Crystal; Symmetry; Case; experiment; Method; Computed energy gap [eV]
VMo₈; No. 139; -; -; HSE06; 0.00
ZrAg2In; Fm-3m; (110) surface, 7.1 Å film; -; HISS; 0.00
In₂Se₅; No. 87; (100)-oriented surface, slab thickness = 7.3 Å; -; BLYP+D3; 1.83
TlI3; Pnma; (010) surface, 6.2 Å film; -; GGA-PBEsol; 1.71
PdAuAgIn; No. 119; -; -; optPBE-vdW; 0.00
BeMg2TeSeS; Cm; -; -; N12-SX; 3.02
H2V2O5; C2/m; (100) surface, 11.9 Å film; H2V2O5 (C2/m): optical gap = 1.2 eV (nanostructure, absorption onset from reflectance); GGA-PBEsol; 0.00
NiAu; -; (001)-oriented film, thickness ≈ 14 Å, Ag substituted for the outermost Au; -; HSE06; 0.00
ZrNb₂N; No. 129; (100)-oriented surface, slab thickness = 9.8 Å; -; HISS; 0.00
Bi2S2Te; R3m; sheet, 2 layers; -; mTASK; 0.98
MnFeCo3Ni2Pd; P-1; -; -; HSE06; 0.00
PdNiSb; No. 216; (110)-oriented surface, slab thickness = 4.1 Å; -; HISS; 0.00
LiYbO₂; -; (001)-oriented film, ≈7-Å-thick layer; -; HSE06; 0.00
TiNi₂Si₆; No. 164; (101̄0)-oriented surface, slab thickness = 9.6 Å; -; HSE06; 0.00
FePSe; No. 14; -; -; HISS; 1.15
SrZnGa₂Sn; No. 44; -; -; GGA-PBEsol; 0.00
Ti3MoGa2; P4/mmm; (110) surface, 9.0 Å film; -; HSEsol; 0.00
Sc4FeCo3; -; (100) film, about 9 Å thick ({110} on the underlying cubic axes), with Ni for the outermost Co; -; HSE06; 0.00
MgZnGa; C2/m; (110) surface, 11.1 Å film; -; r²SCAN+SOC; 0.00
SnO; No. 19; (010)-oriented surface, slab thickness = 10.9 Å; bulk SnO (P4/nmm): band gap = 0.7 eV; HSE06; 1.88
CoAuSn₆; No. 148; (112̄0)-oriented surface, slab thickness = 12.6 Å; -; HSEsol; 0.00
Nb4V2C3; -; (10-10) film, about 9 Å thick ({11-20} on the underlying hexagonal axes), with W for the outermost Nb; -; vdW-DF; 0.00
Ta₆W₅Al; No. 71; (001)-oriented surface, slab thickness = 13.6 Å; -; HSE06; 0.00
ZrFeNiSi₂; No. 119; (100)-oriented surface, slab thickness = 3.7 Å; -; GGA-PBEsol; 0.00